Computed values

PBEsol run on Ga4HgAs4Te in R3m, #160 finished: mean atomic volume = 24.7 Å³/atom
PBEsol run on yttrium orthoaluminate (YAlO3) in Imma, #74 finished: mean atomic volume = 10.1 Å³/atom [observed: YAlO3 (P63/mmc): volume = 12.34 Å³/atom (diffraction)]